First-principles data

Compound  Space group  Case  Method  Remark  Result  experiment
GaB₃Sb₂P₂  Cmm2  -  LDA  doubtful: the k-mesh, or the interpolation on it, may be too coarse  GH 83.21 GPa; E_Hill 200.0 GPa; Poisson's ratio (Hill) 0.202; theoretical Vickers hardness (Hv, empirical model) 12.56 GPa; aggregate compressional wave velocity VP 6.547 km/s; aggregate shear-wave velocity VS 4.001 km/s  -
V₂MoO₈  P2  -  LAK  -  atomic volume 13.3 Å3/atom  V2MoO8 (Cmm2): volume = 13.18 Å³/atom (diffraction)
Ge3C  R3m  neutral Ge vacancy (next to 1 C), 28-atom cell  PBEsol  -  density of electronic states g(E) within roughly 0.4 eV on either side of the Fermi level 0.187 states/eV per atom  -
Fe2PtPd  Pmmm  -  PBEsol  -  magnetization M 1.63 Bohr magnetons per atom  -
TiO  -  (10-11) film, about 7 Å thick, with N for the outermost O  LDA  -  density of electronic states g(E) within roughly 0.2 eV on either side of the Fermi level 0.545 states/eV per atom; maximum local spin moment 0.000 Bohr magnetons  -
NaAgSc₂Se₄  P4/mmm  -  PBE  -  density of electronic states g(E) within roughly 0.4 eV on either side of the Fermi level 0.247 states/eV per atom  -
CaMgSi(010) surface  Pnma  t_film = 6.6 Å  PBEsol  -  specific surface energy 1.12 J/m2  -
ZrPtSe2Te2  Pm  -  PBE+D3(BJ)  -  theoretical band gap 0.00 eV  -
In(111) surface  Im3̄m  t_film = 20.4 Å  PBEsol  doubtful: the k-mesh, or the interpolation on it, may be too coarse  avg. NN distance rNN 3.114 Å; film thickness (nucleus to nucleus) 18.23 Å; shortest interatomic distance d_min 3.002 Å  -
BiSbS₂I₂  Pmn2₁  -  PBE+D3(BJ)  doubtful  reciprocal of the direction-averaged inverse hole effective mass 0.557 m₀  -
Ga3AlAs3Sb  Cm  -  PBEsol  without LO-TO splitting  top zone-centre optical mode 341 1/cm  -
ZnIn₂GeO₆  R3̄  Si replacing Ge, 1-in-4 replacement  PBE0@PBE  -  theoretical widest band gap in the vicinity of the Fermi level 3.531 eV; theoretical E_LUMO − E_HOMO 3.531 eV  -
Ca₂Au₂Pb  P4/mbm  -  LDA  -  atomic volume 23.3 Å3/atom  volume = 24.72 Å³/atom (293 K, diffraction)
PtNiSi₂(010) surface  Pmc2₁  t_film = 5.8 Å  PET-OMat-S (machine-learned potential)  -  specific surface energy 1.83 J/m2  -
Mg₄ZrSnO₈  P2/m  Bi replacing Mg (site 2 of 2), 25% Bi-doped  SCAN  doubtful  M_tot per cell 0.224 Bohr magnetons; maximum local spin moment 0.157 Bohr magnetons  -
K₃Cl₂Br  P6̄m2  neutral K vacancy (next to 3 Br and 3 Cl), supercell of 24 atoms  PBE  -  average outward displacement of the defect's nearest neighbors 0.157 Å; maximum host-atom displacement 0.356 Å  -
Ba₂OI₂  Ibam  neutral Li in an interstitial position, supercell of 30 atoms  r2SCAN+D4  -  theoretical widest band gap in the vicinity of the Fermi level 3.073 eV; theoretical E_LUMO − E_HOMO 0.000 eV  -
SnGeSi₁₀  Cm  neutral Si vacancy (site 2 of 10), supercell of 36 atoms  r2SCAN  -  average outward displacement of the defect's nearest neighbors -0.418 Å; maximum host-atom displacement 1.883 Å  -
NaCl-type RbI  -  Se replacing I, 1-in-16 replacement  PBE  -  substitutional energy 2.57 eV  -
OsSe2  Pa-3  (001) surface, 8.9 Å film  PW91  doubtful: it includes the strain energy of another functional's geometry  specific surface energy 1.17 J/m2  -
CaInAs  R3m  -  PET-OMAD-S (machine-learned potential)  -  maximum zone-centre phonon frequency ω_max of the modelled cell 217.7 1/cm  -
ZnGePAs  R3m  neutral Zn interstitial, 28-atom cell, from the pure elements  PBE  -  ΔEf 0.65 eV  -
InGaPSb  P3m1  (11-20) surface, 8.4 Å film  LDA  -  EA 4.05 eV  -
anatase (TiO₂)  -  -  Buckingham (force field)  -  atomic volume 11.3 Å3/atom  volume = 11.35 Å³/atom (298 K, diffraction)